Calculated properties

* rhombohedral HfInTe2 (space group R-3m, #166), lattice parameters set to HfInSe2 values: DFT (r2SCAN) ab-plane ρ × λ 14.90 10⁻¹⁶ Ω m², ρ_0λ along c 21.96 10⁻¹⁶ Ω m²
* tetragonal PdAu2In (space group P4/mmm, #123): r²SCAN-L average volume per atom 17.9 Å³/atom
* tetragonal Sc2NbAlC (space group P4/mmm, #123): MACE-MPA-0 (machine-learned potential) E_form -0.50 eV/atom
* L12 Fe3Ge, -1.6% (001) biaxial strain: PBEsol+DMFT maximum long-time d-shell magnetic moment in the paramagnetic phase 1.781 μ_B, maximum equal-time d-shell moment 2.317 μ_B
* rhombohedral TiSi3C4 (space group R3m, #160): DFT-PBEsol (remark: without LO-TO splitting) highest-frequency Γ mode without LO–TO splitting 854 cm^-1
* tetragonal ordered BeS0.5Se0.5 (space group I-42d, #122), +1.6% uniaxial strain parallel to [100]: hybrid DFT (HSE06) calculated E_g 3.65 eV
* tetragonal ZrPt2Ag (space group I4/mmm, #139): DFT (r2SCAN) (remark: without LO-TO splitting) highest-frequency Γ mode without LO–TO splitting 197 cm^-1
* Ba4AsBr4Cl (space group Immm): optB86b-vdW (remark: doubtful: it includes the strain energy of another functional's geometry) E_form -2.24 eV/atom
* monoclinic MgMoO4 (space group C2/c, #15): TASK electron effective mass 4.06 m_e
* Ga3AlN4 (space group I-42m), -1.5% uniaxial strain along [001]: DFT (r2SCAN) elastic strain energy 1.467 meV/atom, uniaxial stress (+ tensile, − compressive) -2.593 GPa
* monoclinic K2CaI2Br2 (space group Cm, #8): SevenNet-l3i5+D3(BJ) (machine-learned potential) Voigt–Reuss–Hill shear modulus 7.70 GPa, E_Hill 19.82 GPa, ω_max(Γ) of the simulation cell 188.8 cm^-1, E_mix (ref. K2CaBr4 and K2CaI4, both C2/m) 3.911 meV/atom, Poisson's ratio ν_H in the Hill approximation 0.286, v_L (polycrystal) 2.732 km/s
* Cd3Hg2Zn3S8 (space group P3m1), -2% biaxial strain in the (0001) plane: hybrid DFT (HSE06) (remark: without LO-TO splitting) highest-frequency Γ mode without LO–TO splitting 342 cm^-1
* monoclinic NbCdI4 (space group C2/m, #12): rVV10 (remark: doubtful: the cells may be in different spin or electronic states, so their differences needn't come from the stated change) frequency of the lowest Γ-point optical mode (negative values denote imaginary frequencies) 41.99 cm^-1
* rhombohedral Ti2V3Mn (space group R-3m, #166): HISS average volume per atom 13.8 Å³/atom
* tetragonal La2AuCu (space group P4/mmm, #123): hybrid DFT (HSE06) incompressibility 58 GPa
* tetragonal CaLaYAg (space group P4mm, #99): DFT (LDA) DOS within ~0.2 eV of E_F 1.151 states/eV per atom
* monoclinic MoAs2 (space group C2/m, #12), at 10 GPa: DFT (r2SCAN) a-axis lattice constant 8.922 Å, cell parameter along the b axis 3.244 Å, lattice parameter c 7.614 Å, crystallographic density D_x 8.497 g/cm^3, mean nearest-neighbour distance 2.496 Å, shortest Mo–neighbor distance in the first coordination shell 2.534 Å [experimental value: MoAs2 (C2/m): a = 9.064, b = 3.295, c = 7.715 Å (on the paper's own axes)]
* triclinic AuInTe2 (space group P1, #1): DFT-PBEsol (remark: doubtful) mean electronic dielectric constant ε_∞ 16.00, orientationally averaged refractive index in the long-wavelength limit 4.000 [experimental value: AuInTe2 (amorphous): refractive index = 3.8 (film, at 650 nm)]
* rhombohedral ordered SrTe0.25Se0.75 (space group R-3m, #166): DFT (LDA) m_h* (harmonic average over directions) 0.445 m_e
* orthorhombic Ca2ZnAl (space group Cmcm, #63): DFT (LDA) E_form -0.26 eV/atom
* hexagonal Al2LaZn3 (space group P6/mmm, #191): DFT (r2SCAN) DOS within ~0.2 eV of E_F 0.474 states/eV per atom, directionally averaged bare plasma frequency 5.270 eV, intraband plasma frequency ω_p (E ∥ ab) 5.231 eV, bare c-axis plasma frequency ω_p,c 5.348 eV, ρ_0λ averaged over transport directions 12.75 10⁻¹⁶ Ω m², ab-plane ρ × λ 12.77 10⁻¹⁶ Ω m²
* orthorhombic Sr2Ni2InSn5 (space group Amm2, #38): r²SCAN+rVV10 DOS within ~0.4 eV of E_F 0.348 states/eV per atom
* rhombohedral Ga3C (space group R-3m, #166): PET-OMat-S (machine-learned potential) (remark: without LO-TO splitting) highest-frequency Γ mode without LO–TO splitting 361 cm^-1
* monoclinic Mg6Te5S (space group Pm, #6): r²SCAN+D3(BJ) m_h* (harmonic average over directions) 0.567 m_e
* rhombohedral Ga3AlB3N7 (space group R3m, #160), at 12 GPa: hybrid DFT (HSE06) calculated minimum direct band gap 4.979 eV
* hexagonal In2Ni2Te (space group P-6m2, #187): PBEsol+DMFT calculated E_g 0.00 eV
* monoclinic Y2La2ON3 (space group Pm, #6): DFT-PBEsol DOS within ~0.2 eV of E_F 0.184 states/eV per atom, Voigt–Reuss–Hill shear modulus 90.64 GPa, E_Hill 226.4 GPa, Poisson's ratio ν_H in the Hill approximation 0.249, v_L (polycrystal) 6.332 km/s, transverse elastic wave velocity in the polycrystal 3.660 km/s
* tetragonal TiNiSi (space group P4/nmm, #129): MACE-MPA-0 (machine-learned potential) Voigt–Reuss–Hill shear modulus 73.47 GPa, E_Hill 191.3 GPa, single-crystal elastic constant C11 204.8 GPa, single-crystal elastic constant C12 120.2 GPa, single-crystal elastic constant C13 135.4 GPa, single-crystal elastic constant C33 280.1 GPa
* orthorhombic FeB (space group Cmcm, #63), [100]–[001] shear strain: +4.5%: DFT (LDA) net spin moment 0.68 μB/atom [experimental value: unstrained FeB (Pnma): saturation moment per atom = 0.56 μB (extrapolated to 0 K)]
* cubic MgScIrRh (space group F-43m, #216): DFT (r2SCAN) (remark: without LO-TO splitting) highest-frequency Γ mode without LO–TO splitting 313 cm^-1
* tetragonal KMnSe2 (space group I-4m2, #119), lattice parameters set to KMnTe2 values: DFT (r2SCAN) (remark: doubtful: it relaxed to a cell whose proportions differ from the given one's by over 8%) net spin moment 1.00 μB/atom
* trigonal CaPbSO6 (space group P312, #149): PET-MAD-S 1.6 (machine-learned potential) Voigt–Reuss–Hill shear modulus 53.33 GPa, E_Hill 137.9 GPa, single-crystal elastic constant C11 253.6 GPa, single-crystal elastic constant C12 139.2 GPa, single-crystal elastic constant C13 45.66 GPa, single-crystal elastic constant C33 131.4 GPa